DFT results

Within r²SCAN, FeB-type TiSi (ε_[010] = +1.6%, uniaxial) is found to have a density of states within about 0.2 eV of the Fermi level of 0.275 states/eV per atom, an energy relative to the unstrained cell of 2.467 meV/atom and a uniaxial stress, positive in tension of 3.606 GPa.

Within GGA-PBE, FeNi3B2 (space group Fmm2) (+0.75% biaxial strain in the (100) plane) is found to have a lattice constant a of 4.193 Å, a lattice constant b of 7.179 Å, a lattice constant c of 7.123 Å, a density of 7.854 g/cm³, a mean distance to the nearest neighbour of 2.134 Å and a shortest distance from B to its first shell of neighbours of 2.097 Å.

NbW2Ta (space group P2/m, monoclinic) (-2.4% isotropic strain within the (001) plane) was studied in r²SCAN (remark: doubtful), where its energy relative to the unstrained cell equals 16.95 meV/atom.

Zn2SSe (space group R3m, rhombohedral) was studied in PET-MAD-S 1.6 (machine-learned potential), where its energy relative to the P-4m2 order equals 2.640 meV/atom.

K2PdCl4 (space group P4/mmm, tetragonal) was studied in HSE06@PBE, where its calculated smallest direct gap equals 3.189 eV. When K2PdCl4 (P4/mmm) is measured, the optical gap is 1.83 eV (single crystal, 8 K, optical absorption).

Within MACE-MPA-0 (machine-learned potential), Rb3TaNb2O9 (space group Cm, monoclinic) (remark: doubtful) is found to have a volume of 14.3 Å³ per atom.

Within GGA-PBEsol, Fe2Co3Ni3 (space group P4mm) is found to have an energy of formation of -0.04 eV per atom.

MgZnO2 (space group R3m) (at 8 GPa) was studied in GW (G0W0@PBE), where its calculated smallest direct gap equals 3.649 eV. In the lab, MgZnO2 (alloy, P63mc) shows a band gap of 4.5 eV (film).

Within LAK, calcite CaCO3 (space group R-3c) is found to have a mean electron mass of 1.62 electron masses.

Mo3ReS4Se4 (space group P-6m2, hexagonal) (+1% isotropic strain within the (0001) plane) was studied in PBE+D3(BJ), where its density of states within about 0.4 eV of the Fermi level equals 0.241 states/eV per atom, its spin polarisation near the Fermi level equals 15.32 %, its energy relative to the unstrained cell equals 2.024 meV/atom and its mean in-plane stress, positive in tension equals 1.969 GPa.

Within GGA-PBEsol, YN (space group P-6m2, hexagonal) is found to have a density of 5.943 g/cm³, a mean distance to the nearest neighbour of 2.438 Å, a lattice constant a of 3.316 Å, a lattice constant c of 3.019 Å and a shortest distance from Y to another atom of 2.438 Å. Experiment gives YN (Fm-3m) a density of 5.89 g/cm³ (X-ray density).

Within GFN1-xTB (tight binding), SnSi7 (space group Pm, monoclinic) (-0.5% isotropic strain within the (001) plane) is found to have a volume of 22.9 Å³ per atom.

Ge2Zr3O10 (space group R-3m) (at 2 GPa) was studied in GGA-PBEsol, where its lattice constant a equals 3.495 Å, its lattice constant c equals 42.95 Å, its density equals 6.348 g/cm³, its mean distance to the nearest neighbour equals 2.091 Å and its mean distance from the Ge site to its 8 nearest neighbours equals 2.089 Å.

Zr2GeSiO8 (space group I-4, tetragonal) was studied in HSE06@PBE, where its calculated band gap equals 6.03 eV.

Within PET-OMat-S+D3(BJ) (machine-learned potential), TiCl4 (space group P2/c, monoclinic) is found to have a volume of 24.9 Å³ per atom. In experiments on TiCl4 (P21/c), the volume is 29.62 Å³/atom (150 K, diffraction).

PbSbAsO6 (space group P312, trigonal) (+1.2% isotropic strain within the (0001) plane) was studied in GGA-PBEsol, where its lattice constant a equals 5.213 Å, its lattice constant c equals 5.342 Å, its density equals 6.603 g/cm³, its mean distance to the nearest neighbour equals 1.974 Å, its shortest distance from Sb to its first shell of neighbours equals 2.017 Å and its longest distance from Sb to its first shell of neighbours equals 2.017 Å.